Simulation summary

MgPt [P4/mmm] by DFT-HSE06 (remark: without LO-TO splitting) → top zone-centre optical mode 269 1/cm
RbNaMg2P2 [P4mm] by DFT-PBEsol (remark: without LO-TO splitting) → top zone-centre optical mode 346 1/cm
4Hb-tantalum disulphide [P63/mmc] by rVV10 (remark: without LO-TO splitting) → top zone-centre optical mode 377 1/cm [experiment: TaS2 (2H, P63/mmc): highest zone-centre phonon 404 cm⁻¹ (single crystal, 300 K, Raman spectroscopy)]
stannite-type Cu2HgSiTe4, +3% biaxial strain in the (110) plane by DFT-PBEsol (remark: without LO-TO splitting) → top zone-centre optical mode 331 1/cm
cubic Co3 N1 Pt1 [Pm-3m] by DFT-r2SCAN (remark: without LO-TO splitting) → top zone-centre optical mode 600 1/cm
Ag2TiSe3 [Imm2] by DFT-PBEsol (remark: without LO-TO splitting) → top zone-centre optical mode 334 1/cm
MgPd2Cu [Fm-3m] by EAM (force field) (remark: without LO-TO splitting) → top zone-centre optical mode 343 1/cm
orthorhombic C2 Co1 Lu1 [Amm2], +2.25% shear strain between [001] and [010] by HSE12 (remark: doubtful: the differences between the cells may be largely numerical noise or rounding; without LO-TO splitting) → top zone-centre optical mode 1398 1/cm
rhombohedral Cr1 F6 Sb1 [R-3], +4.5% shear strain between [1-100] and [0001] by DFT-r2SCAN (remark: doubtful: it relaxed to a cell whose proportions differ from the given one's by over 8%; without LO-TO splitting) → top zone-centre optical mode 565 1/cm
1T-platinum ditelluride, -1% uniaxial strain along [11-20] by DFT-r2SCAN (remark: without LO-TO splitting) → top zone-centre optical mode 170 1/cm
orthorhombic Ta2 Zr3 [Fmmm], on the lattice of Ta2Nb3 by MACE-MPA-0 (machine-learned potential) (remark: without LO-TO splitting) → top zone-centre optical mode 173 1/cm
tetragonal Br5 Cs2 Hf1 I1 [I4mm], -1% uniaxial strain along [110] by DFT-r2SCAN (remark: without LO-TO splitting) → top zone-centre optical mode 196 1/cm
rhombohedral gallium sesquioxide [R-3] by DFT-PBEsol (remark: without LO-TO splitting) → top zone-centre optical mode 662 1/cm [experiment: Ga2O3 (β, C2/m): highest zone-centre phonon 772 cm⁻¹ (298 K, Ag(10), highest Raman-active mode)]
Fe3CoPd2 [P4/mmm], on the lattice of Fe3CoNi2 by DFT-r2SCAN (remark: doubtful; without LO-TO splitting) → top zone-centre optical mode 315 1/cm
monoclinic Pd1 Pt1 Sb2 Sr2 [Pc], on the lattice of Sr2PdPtAs2 by DFT-PBEsol (remark: without LO-TO splitting) → top zone-centre optical mode 282 1/cm
monoclinic Au3 Bi1 Sb2 Sn6 [C2/m] by PET-OMat-S (machine-learned potential) (remark: without LO-TO splitting) → top zone-centre optical mode 119 1/cm